Computed values

Measurements on LiO (P63/mmc) find a volume of 8.47 Å³/atom (diffraction). DFT-PBEsol gives LiO (P-6m2) a volume of 8.2 Å3/atom.

DFT-r2SCAN gives rhombohedral ZnAlBiTe (zinc aluminum bismuth telluride) (R3m) an average electron effective mass of 0.05 m0.

DFT-PBEsol predicts that monoclinic BaLa₂TiO₆ (barium lanthanum titanium oxide) (C2/m) has a volume of 15.2 Å3/atom.

PET-OMat-S+D3(BJ) (machine-learned potential) predicts that MgCdS2 (P-4m2) (-1.2% biaxial strain in the (001) plane) has a volume of 23.5 Å3/atom.

DFT (LDA) predicts that cubic Li₁₂BiSb₃ (lithium bismuth antimonide) (Pm-3m) has a bulk modulus of 37 GPa.

DFT-r2SCAN predicts that CdBeZn2S4 (P3m1) (+4.5% shear strain between [1-100] and [0001]) has a ⟨dNN⟩ of 2.271 Å, a smallest first-neighbour distance of zinc of 2.307 Å and a longest Zn bond length in the first coordination shell of 2.337 Å.

DFT-HSE06 gives MnFe2Ge (Fm-3m) a calculated energy gap of 0.00 eV.

DFT-HSE06 gives LiTl4F5 (I4/m) a calculated smallest direct gap of 3.257 eV.

vdW-DF-cx gives orthorhombic Ta₆TeS₃ (Amm2) a mean density of states in a window of roughly ±0.4 eV centred on EF of 0.559 states/eV per atom.

DFT-PBEsol predicts that tetragonal Ir₂InPb intermetallic (P4/mmm) has a C13 of 147.2 GPa, a C33 of 235.9 GPa, a C44 of 30.86 GPa, a VRH Poisson's ratio of 0.388, a longitudinal wave speed cL in a polycrystal of 3.682 km/s and an isotropic aggregate VS of 1.575 km/s.

r2SCAN+SOC predicts that cubic V₇Rh intermetallic (Im-3m) has a volume of 13.2 Å3/atom.

DFT-PBEsol predicts that orthorhombic La₃Zn₂Sn₂ intermetallic (Immm) has a Debye temperature from elastic constants of 222.4 K.

DFT-r2SCAN predicts that Ga2Al5InN8 (Pm) has a calculated energy gap of 3.13 eV.

vdW-DF2 predicts that Sc3Zn2Ga (P4/mmm) (remark: doubtful: it includes the strain energy of another functional's geometry) has an E_f of -0.41 eV/atom.

SevenNet-l3i5 (machine-learned potential) predicts that NaLaSn2O6 (R3) (remark: doubtful: the cell is unstable against strain in DFT) has a G_VRH of 54.44 GPa, a Hill Young's modulus EH of 142.4 GPa, a C11 of 241.9 GPa, a C12 of 111.4 GPa, a C13 of 73.03 GPa and a C33 of 155.8 GPa.

MACE-MPA-0 (machine-learned potential) gives tetragonal Sn₂Pr₂O₅S₂ (I4/mmm) a C44 of 38.68 GPa, a VRH Poisson's ratio of 0.307, a longitudinal wave speed cL in a polycrystal of 5.705 km/s, an isotropic aggregate VS of 3.009 km/s and a Debye temperature from elastic constants of 383.9 K.

DFT-PBEsol predicts that trigonal CaInVF₆ (calcium indium vanadium fluoride) (P312) (uniaxial strain ε = -0.75% along [0001]) has a maximum site-projected spin moment of 1.607 μB, an E_strained − E_unstrained of 0.061 meV atom⁻¹ and an axial stress under uniaxial loading (tensile positive) of -0.150 GPa.

GFN1-xTB (tight binding) predicts that monoclinic ZrTi₂SnS₈ (zirconium titanium tin sulfide) (P2/m) (remark: doubtful: it relaxed to a cell whose proportions differ from the given one's by over 8%) has a mean density of states in a window of roughly ±0.4 eV centred on EF of 0.897 states/eV per atom.

optB88-vdW gives rhombohedral SrCu₄P₂ (strontium copper phosphide) (R-3m) a mean density of states in a window of roughly ±0.2 eV centred on EF of 0.194 states/eV per atom.

r2SCAN+D3(BJ)-ATM predicts that In5SnBiSb2Te (P1) has an E_f of -0.18 eV/atom.

DFT-HSE06 gives Zr3MoIn2C2 (P3m1) a calculated energy gap of 0.00 eV.

DFT (LDA) predicts that PtAl (P4/nmm) has a mean density of states in a window of roughly ±0.2 eV centred on EF of 0.268 states/eV per atom, a mean carrier speed at the Fermi energy of 10.17 10⁵ m/s, a directionally averaged bare plasma frequency of 7.377 eV, a Drude ħω_p (ab-plane component) of 7.441 eV, a Drude plasma frequency for light polarized along c of 7.248 eV and a ρ0λ averaged over transport directions of 9.815 10⁻¹⁶ Ω m².

DFT-PBEsol gives monoclinic KInS (potassium indium sulfide) (P2₁/m) a direction-averaged hole mass mh (harmonic mean) of 0.423 m0, a G_VRH of 12.11 GPa, a Hill Young's modulus EH of 29.51 GPa, a VRH Poisson's ratio of 0.219 and a longitudinal wave speed cL in a polycrystal of 3.065 km/s.

In experiments on unstrained SiS2 (I-42d), the volume is 21.34 Å³/atom (diffraction). PBEsol+D3(BJ) gives CdI2-type SiS2 (P-3m1) (-0.5% uniaxial strain along [11-20]) a volume of 16.9 Å3/atom.